{"compound": "Al2Ga2N5Sc", "space_group": "I-4m2", "system": "Imm2 ordered phase, 0% dissimilar pairs", "method": "DFT-PBEsol", "remark": "doubtful: it relaxed to a cell whose proportions differ from the given one's by over 8%", "calculated energy band gap [eV]": 2.45}
{"compound": "Mn5Fe2Pt3", "space_group": "P4/mmm", "system": "on the lattice of Mn5Fe2Ni3", "method": "DFT-PBEsol", "calculated energy band gap [eV]": 0.00}
{"compound": "perovskite potassium magnesium fluoride", "method": "DFT-HSE06", "calculated energy band gap [eV]": 9.65}
{"compound": "NiAs-type titanium monoselenide", "system": "at a pressure of 3 GPa", "method": "rSCAN", "calculated energy band gap [eV]": 0.00}
{"compound": "HgI (mercurous iodide)", "space_group": "I4/mmm", "method": "DFT (LDA)", "calculated energy band gap [eV]": 1.63, "experiment": "band gap = 2.37 eV (at 300 K, by optical absorption, on a single crystal)"}
{"compound": "YScO3", "space_group": "Pnma", "system": "+1% uniaxial strain along [100]", "method": "DFT-r2SCAN", "calculated energy band gap [eV]": 5.02, "experiment": "YScO3 (amorphous): band gap = 6.0 eV (film)"}
{"compound": "BiO3Sc", "space_group": "Cc", "system": "at a pressure of 10 GPa", "method": "MVS", "calculated energy band gap [eV]": 2.99}
{"compound": "CoNiTa4", "space_group": "Cmme", "method": "DFT-PBEsol", "calculated energy band gap [eV]": 0.00}